Calculated properties

HISS gives tetragonal TaV₆ [I4/mmm] (constrained to the TaNb₆ lattice) a calculated Eg of 0.00 eV. HSE06 hybrid DFT gives rhombohedral Ba₂SnI₆ [R-3m] a calculated Eg of 2.22 eV. r²SCAN+SOC gives rhombohedral La₆UO₁₂ [R-3] ((0001) biaxial strain, ε = +1%) a calculated Eg of 2.11 eV. HSEsol gives trigonal Fe₇Co₂ [P-3m1] ((0001) biaxial strain, ε = +1.5%) a calculated Eg of 0.00 eV. In the lab, unstrained InBr (Cmcm) shows a band gap of 2.13 eV (single crystal, 2 K, wavelength-modulated absorption). DFT (PBEsol) predicts that orthorhombic InBr [Cmcm] ((010) biaxial strain, ε = -4.5%) (remark: doubtful) has a calculated Eg of 0.26 eV. Measurements on Cu2CdGeS4 (Pmn21) find a band gap of 2.05 eV (orthorhombic wurtzite-like, quoted from earlier experiment). GLLB-SC predicts that wurtzite-stannite Cu₂CdGeS₄ has a calculated Eg of 1.72 eV. GAM predicts that Ga2Al2NAs3 [P-4m2] (+1.5% biaxial strain in the (001) plane) has a calculated Eg of 0.68 eV. HSE06 hybrid DFT predicts that tetragonal MgIn₂SiN₄ [I-42m] ((001) biaxial strain, ε = +2.4%) has a calculated Eg of 2.34 eV. DFT (PBEsol) predicts that hexagonal FeNiAs [P-62m] (moments aligned ↑↑↓) has a calculated Eg of 0.00 eV. HSE06 hybrid DFT predicts that rhombohedral In₂Ga₃As₃Sb₂ [R3m] (constrained to the In₂Ga₃P₃Sb₂ lattice) has a calculated Eg of 0.00 eV. DFT (PBEsol) predicts that rhombohedral Y₂ScRu₉ [R-3m] (constrained to the Y₂ScFe₉ lattice) has a calculated Eg of 0.00 eV. LAK gives rhombohedral Sn₃Si₄Ge₇ [R3m] (R3m-type order, 14% pairs of dissimilar atoms) a calculated Eg of 0.00 eV. HSE06+D3(BJ) predicts that monoclinic C₁₀F₈ [P2₁/c] has a calculated Eg of 4.01 eV. HSE06 hybrid DFT gives CuGeSiP3 [Cm] (-1.5% biaxial strain in the (100) plane) a calculated Eg of 0.00 eV. r2SCAN meta-GGA gives monoclinic Pb₅HgS₆ [C2/m] ((001) biaxial strain, ε = -0.8%) a calculated Eg of 0.66 eV. HSE12 gives orthorhombic Pb₄Sn₃S₇ [Imm2] (-4.5% axial strain in the [100] direction) a calculated Eg of 0.00 eV.